DFT results

* tetragonal tin monoxide, isolated sheet, 1-layer: DFT-LDA computed band gap 2.99 eV [measured: SnO (P4/nmm): optical gap 4.2 eV (nanostructure, 1 layer, electron energy-loss onset)]